Computed values

bismuth trifluoride (BiF3) in Fm-3m, #225; DFT-r2SCAN; volume 12 Å³/atom [lab value: volume = 12.09 Å³/atom (295 K, diffraction)]
VSiO3 in R3c, #161; r2SCAN+U; volume 9 Å³/atom
DyNiSn in Pnma, #62; DFT-r2SCAN; volume 20 Å³/atom [lab value: volume = 20.26 Å³/atom (diffraction)]
BaLa2FeS5 in I4/mcm, #140; DFT-r2SCAN; volume 24 Å³/atom